{"formula": "Ba4AsCl5", "sg": "Immm", "xc": "SOGGA", "ΔEf [eV per atom]": -2.20}
{"formula": "tetragonal InNa₅F₈", "sg": "I-4, #82", "xc": "r2SCAN", "volume [Å^3/atom]": 11.4}
{"formula": "monoclinic ordered In₀.₈Al₀.₂N", "sg": "Cm, #8", "case": "biaxial ε∥ = -1%, (001) plane", "xc": "HSE06", "computed Eg^dir [eV]": 1.116}
{"formula": "orthorhombic NiW₃Mo₂", "sg": "Amm2, #38", "case": "at 8 GPa", "xc": "WC", "density of states within about 0.2 eV of the Fermi energy [states/eV per atom]": 1.186}
{"formula": "hexagonal diplatinum silicide (Pt₂Si)", "sg": "P6₃/mmc, #194", "measured": "Pt2Si (I4/mmm): density = 16.268 g/cm³ (X-ray)", "xc": "r2SCAN", "mass density [g cm⁻³]": 15.41, "mean NN distance [Å]": 2.492, "a [Å]": 4.028, "unit-cell parameter c [Å]": 6.413, "mean distance between the Pt site and its first-shell neighbors [Å]": 2.782}
{"formula": "pyrochlore V₂Y₂O₇", "case": "biaxial ε∥ = +2.25%, (111) plane", "xc": "r2SCAN", "net spin moment [μB/atom]": 0.18}
{"formula": "rhombohedral Cd₂HgS₂Se", "sg": "R3m, #160", "xc": "PET-OMAD-S+D3(BJ) (machine-learned potential)", "G_VRH [GPa]": 14.29, "VRH Young's modulus [GPa]": 39.82, "C11 [GPa]": 82.49, "C12 [GPa]": 54.83, "C13 [GPa]": 48.04, "C33 [GPa]": 92.03}
{"formula": "trigonal InAu₂Pd", "sg": "P3m1, #156", "xc": "WC", "density of states within about 0.2 eV of the Fermi energy [states/eV per atom]": 0.362, "average electron speed at the Fermi level [10⁵ m/s]": 7.483}
{"formula": "Y2RuZnC", "sg": "P4/mmm", "case": "-2% biaxial strain in the (100) plane", "xc": "PET-OMat-S (machine-learned potential)", "energy difference ΔE with respect to the unstrained lattice [meV atom⁻¹]": 15.70, "average in-plane normal stress (+ tensile, − compressive) [GPa]": -6.855}
{"formula": "orthorhombic PdFe₃", "sg": "Pmmn, #59", "measured": "PdFe3 (Pm-3m): volume = 13.91 Å³/atom (diffraction)", "xc": "PBEsol", "volume [Å^3/atom]": 12.4}
{"formula": "monoclinic C₆H₈O₂", "sg": "C2/c, #15", "case": "at 4 GPa", "xc": "B3LYP", "computed Eg^dir [eV]": 3.807}
{"formula": "orthorhombic SbAl₂NAs₂", "sg": "Imm2, #44", "xc": "SevenNet-l3i5 (machine-learned potential)", "ΔEf [eV per atom]": -0.20}